First-principles data

| formula | symmetry | functional | result | experiment |
|---|---|---|---|---|
| ScAgS$_{2}$ | No. 160 | r2SCAN | ab-plane effective electron mass 0.65 m_0; c-axis electron effective mass 1.1 m_0 | - |
| TlBa2Nb3O10 | P4/mmm | r2SCAN shifted to the HSE06 gap | long-wavelength limit of the optical refractive index n$_{∞}$ 2.14; high-frequency relative permittivity 4.58; refractive index at 589 nm 2.21; long-wavelength birefringence 0.026; optical anisotropy Δn (589 nm) 0.016; Abbe value 24 | - |
| HfPuF$_{7}$ | No. 4 | r2SCAN | magnitude of the Pu spin magnetic moment with spin-orbit coupling 4.23 Bohr magnetons; spin contribution to the total magnetic moment with SOC 4.86 μB per formula unit | - |
| InNiSr | No. 62 | r2SCAN | Bader volume averaged over Sr sites 19.6 Å3; Bader volume averaged over Ni sites 22.8 Å3; Bader volume averaged over In sites 27.2 Å3 | - |
| SrLaAu2 | P4/mmm | r2SCAN | avg. Bader charge (Sr) 1.35 e; avg. Bader charge (La) 1.51 e; avg. Bader charge (Au) -1.43 e | - |
| PtNi$_{3}$O$_{6}$ | No. 146 | r2SCAN+U | Fermi-level DOS including spin-orbit effects 0.21 per eV per atom | - |
| CoFe$_{2}$Si | No. 71 | r2SCAN | net magnetic moment μ 1.6 μB/atom | CoFe2Si (F-43m): saturation moment per atom 1.22 μB (polycrystal, 5 K, SQUID magnetometry at 5 T) |
| SnAu$_{3}$Ag$_{4}$ | No. 71 | r2SCAN | Fermi-level DOS including spin-orbit effects 0.31 per eV per atom | - |
| GaCs$_{3}$Te$_{3}$ | No. 12 | HSE06 | calculated min. direct gap 2.51 eV; calculated band gap with SOC 2.31 eV; calculated SOC-corrected minimum direct gap 2.40 eV | - |
| VSnRbCl$_{6}$ | No. 149 | r2SCAN+U+rVV10 | depth of the other spin channel's band edge below the valence band maximum 0.48 eV; opposite-spin CBM relative to the overall CBM 1.47 eV | - |
| Sr$_{2}$TlNaBr$_{6}$ | No. 146 | r2SCAN+rVV10 | closest Na–Br contact distance 2.97 angstrom; closest Sr–Br contact distance 3.00 angstrom; closest Tl–Br contact distance 3.20 angstrom | - |
| Al$_{3}$IrMg$_{3}$Ge$_{2}$ | No. 189 | r2SCAN | shear modulus 36.9 GPa; elastic modulus 97.2 GPa; Poisson ratio (ν) 0.32; mass density 5.21 g cm⁻³; bulk modulus of elasticity 88.2 GPa; A^U 0.26 | - |
| V$_{2}$LiCs$_{3}$Cl$_{9}$ | No. 12 | HSE06 | calculated min. direct gap 0.58 eV | - |
| WVZn$_{2}$O$_{6}$ | No. 14 | r2SCAN+U | m$_{e}$* 2.00 m_0 | - |
| usovite-type Cr$_{2}$CuCaBa$_{2}$F$_{14}$ | - | r2SCAN+U | compression modulus 61 GPa | - |
| UY$_{2}$Ca$_{3}$N$_{6}$ | No. 12 | r2SCAN | avg. Bader charge (Ca) 1.45 e; avg. Bader charge (Y) 1.99 e; avg. Bader charge (U) 2.44 e; avg. Bader charge (N) -1.80 e | - |